Simulation summary

Ca4Al6O13 (space group I-43m), P substituting for O (3-fold site), 1 in 26; HSE12s; theoretical max. energy gap near EF: 2.618 eV; theoretical energy of the lowest unoccupied state relative to the highest occupied state: 2.618 eV; total spin magnetic moment of the cell: 1 μ_B; maximum local spin moment: 0.455 μ_B
InGa2AlP4 (space group P3m1), neutral Al monovacancy, simulation box of 32 atoms; HSE12s; theoretical max. energy gap near EF: 1.365 eV; theoretical energy of the lowest unoccupied state relative to the highest occupied state: 0.000 eV
CsCl2 (space group I4/mmm), Ba substituting for Cs, 1 in 10; DFT (LDA) (remark: doubtful); theoretical max. energy gap near EF: 0.935 eV
Sc7NiCl12 (space group R-3), Zr dopant on a Sc site (next to 6 Cl), site fraction 1/14; PBEsol0 (remark: doubtful); theoretical max. energy gap near EF: 1.043 eV
FeSeS (space group P213), neutral Se-on-S antisite, 24-atom cell; hybrid DFT (HSE06); theoretical max. energy gap near EF: 1.780 eV; theoretical energy of the lowest unoccupied state relative to the highest occupied state: 1.780 eV
TaVO5 (space group Pnma), Cr dopant on a vanadium site, site fraction 1/4; DFT (r2SCAN); theoretical max. energy gap near EF: 1.469 eV; theoretical energy of the lowest unoccupied state relative to the highest occupied state: 0.181 eV
strontium tungstate (space group C2/c), Pt dopant on a W site, site fraction 1/4; AM05; theoretical max. energy gap near EF: 1.207 eV; theoretical energy of the lowest unoccupied state relative to the highest occupied state: 0.000 eV
SrMnF5 (space group C2/c), O dopant on a F site (site 1 of 3), site fraction 1/20; r2SCAN+rVV10 (remark: not the ground state); theoretical max. energy gap near EF: 0.739 eV; theoretical energy of the lowest unoccupied state relative to the highest occupied state: 0.739 eV
TaPO5 (space group P4/nmm), neutral O self-interstitial, simulation box of 28 atoms; evGW0@PBEsol; theoretical max. energy gap near EF: 5.063 eV; theoretical energy of the lowest unoccupied state relative to the highest occupied state: 5.063 eV
YSc4Al3N8 (space group R3m), As substituting for N (site 7 of 8), 3.12% As; hybrid DFT (HSE06); theoretical max. energy gap near EF: 0.874 eV; theoretical energy of the lowest unoccupied state relative to the highest occupied state: 0.874 eV
HfZrSnS6, Bi dopant on a Sn site in a sheet, site fraction 1/4; vdW-DF3-opt2; theoretical max. energy gap near EF: 1.006 eV; theoretical energy of the lowest unoccupied state relative to the highest occupied state: 0.000 eV
PtSi3P2 (space group P1), B dopant on a Si site (site 1 of 6), B doping level: 16.7%; EV93; theoretical max. energy gap near EF: 0.370 eV; theoretical energy of the lowest unoccupied state relative to the highest occupied state: 0.000 eV
Ba2La2NiTe2O12 (space group R-3), neutral La monovacancy, simulation box of 38 atoms; r2SCAN+rVV10; theoretical max. energy gap near EF: 1.452 eV; theoretical energy of the lowest unoccupied state relative to the highest occupied state: 0.036 eV
Pt2CuS4 (space group P2/m), Ag substituting for Cu, 16.7% Ag; hybrid DFT (HSE06); theoretical max. energy gap near EF: 0.953 eV; theoretical energy of the lowest unoccupied state relative to the highest occupied state: 0.953 eV
Al3NPAs (space group P1), O dopant on a N site (site 2 of 2), site fraction 1/4; optB88-vdW; theoretical max. energy gap near EF: 0.419 eV; theoretical energy of the lowest unoccupied state relative to the highest occupied state: 0.000 eV
CdHgZn2Te4 (space group Pm), Bi dopant on a Te site (next to 2 Cd, 1 Hg and 1 Zn), site fraction 1/16; hybrid DFT (HSE06); theoretical max. energy gap near EF: 0.818 eV; theoretical energy of the lowest unoccupied state relative to the highest occupied state: 0.000 eV
TeS (space group P1), Se dopant on a S site (site 3 of 3), site fraction 1/12; GW (G0W0@r2SCAN); theoretical max. energy gap near EF: 1.049 eV; theoretical energy of the lowest unoccupied state relative to the highest occupied state: 1.049 eV
SnSSe (space group P3m1), neutral Se-on-S antisite (site 3 of 4), simulation box of 36 atoms; r2SCAN+D3(BJ); theoretical max. energy gap near EF: 0.793 eV; theoretical energy of the lowest unoccupied state relative to the highest occupied state: 0.793 eV [experimental value: SnSSe (alloy, P-3m1): band gap = 1.59 eV (nanostructure, diffuse reflectance)]
Cd5Zn2S7 (space group Cm); PBE0; theoretical max. energy gap near EF: 3.006 eV; theoretical energy of the lowest unoccupied state relative to the highest occupied state: 3.006 eV
CoAsO4 (space group Pnc2), neutral O vacancy (next to 1 As and 2 Co), 48-atom cell; evGW0@PBEsol; theoretical max. energy gap near EF: 1.173 eV; theoretical energy of the lowest unoccupied state relative to the highest occupied state: 1.173 eV
Be2SnGeAs4 (space group I-4); DFT-PBEsol; theoretical max. energy gap near EF: 0.565 eV; theoretical energy of the lowest unoccupied state relative to the highest occupied state: 0.565 eV
Ba2NbN3 (space group C2/c); DD-PBE0; theoretical max. energy gap near EF: 3.102 eV; theoretical energy of the lowest unoccupied state relative to the highest occupied state: 3.102 eV
BiTeO4 (space group C2), Ge substituting for Bi (site 3 of 3), 1 in 4; DFT (r2SCAN); theoretical max. energy gap near EF: 0.755 eV; theoretical energy of the lowest unoccupied state relative to the highest occupied state: 0.536 eV
InAlAsSb (space group P3m1); hybrid DFT (HSE06); theoretical max. energy gap near EF: 0.616 eV; theoretical energy of the lowest unoccupied state relative to the highest occupied state: 0.616 eV